DFT results

Formula; Symmetry; Case; expt.; Functional; Result
BiTh2N2; I4/mmm; under 1 GPa pressure; -; r²SCAN; volumetric strain -1.366 %
Na4NI; P-6m2; -; -; PBE0; calculated bandgap energy 0.52 eV
Al2Co; Cmcm; -; -; LDA; DOS within ~0.2 eV of EF 0.486 states/eV per atom
In5BP6; Cm; -; -; PET-OMat-S (machine-learned potential); V/N 23.3 A^3/atom
Ti5CN4; I4/m; -; -; GFN1-xTB (tight binding); V/N 9.3 A^3/atom
ZrHfCN; P2/m; ordering with P2/m symmetry, 25% of pairs unlike; -; GGA-PBEsol; E_f -1.52 eV/atom
Rb2MnF6; Fm-3m; +0.8% biaxial strain in the (111) plane; -; HSEsol; magnetic moment 0.33 Bohr magnetons per atom
ZnSnN2; R3m; -; -; GGA-PBEsol; V/N 13.5 A^3/atom
Mo3WS8; Pmm2; (010) in-plane biaxial strain of +2%, no out-of-plane cell relaxation; -; r2SCAN+D3(BJ); "E(ε) − E(0) 12.26 meV atom⁻¹; ⟨σ∥⟩ (tension positive) 5.534 GPa"
Ti2SnPb3O9; P4mm; -; -; GGA-PBEsol; E_f -2.05 eV/atom
V2Ti3ZrN6; Pmm2; +1.6% biaxial strain parallel to (001); -; GGA-PBEsol; "longest N–X distance (X = first-shell neighbor) 2.220 angstrom; (001) out-of-plane strain -1.060 %"
TaHfC2; P4/mmm; -; TaHfC2 (alloy, Fm-3m): Young's modulus = 559.3 GPa; r²SCAN; "DOS within ~0.2 eV of EF 0.251 states/eV per atom; average band velocity magnitude at EF 8.508 10⁵ m/s; G_Hill 215.8 GPa; modulus of elasticity (Hill average) 519.5 GPa; single-crystal elastic constant C11 565.4 GPa; single-crystal elastic constant C12 174.7 GPa"
HfZrS4; Pc; -; -; GGA-PBEsol; average electron effective mass 0.61 mₑ
Al2YLaO6; Fm-3m; -; -; MACE-MPA-0 (machine-learned potential); bulk modulus K 197 GPa
zinc-blende CdS; F-43m; +3% biaxial strain in the (111) plane; -; GGA-PBE; minimum optical phonon frequency ω_min at the Γ point (imaginary modes negative) 197.8 cm⁻¹
InB6As7; Fmm2; -; -; PBE+D3; DOS within ~0.4 eV of EF 0.064 states/eV per atom
Al4Cu3Pt; P4/mmm; -; -; PET-MAD-S 1.6 (machine-learned potential); V/N 13.4 A^3/atom
GeScSbSe2Te2; I-4m2; -2.4% uniaxial strain along [001]; -; GGA-PBE; calculated bandgap energy 0.00 eV
NiPtCo6Fe6; P4mm; under 8 GPa pressure; -; GGA-PBEsol; "DOS within ~0.4 eV of EF 0.914 states/eV per atom; spin polarisation in the vicinity of the Fermi level -59.47 %; largest on-site spin moment 2.708 μB"
GaP; P6_3/mmc; -; -; GGA-PBEsol; DOS within ~0.2 eV of EF 0.351 states/eV per atom
yavapaiite-type MoBaP2O8; -; uniaxial strain ε = -1% along [001]; -; LDA; calculated bandgap energy 0.00 eV
Hg2FI; I4mm; -; -; GGA-PBEsol; E_f -0.71 eV/atom
Tl4SnS4; P-43m; -; Tl4SnS4 (P21/c): volume = 28.52 Å³/atom (293 K, diffraction); LDA; V/N 27.5 A^3/atom
Co6WTa; P4/mmm; -; -; EAM (force field); V/N 12.3 A^3/atom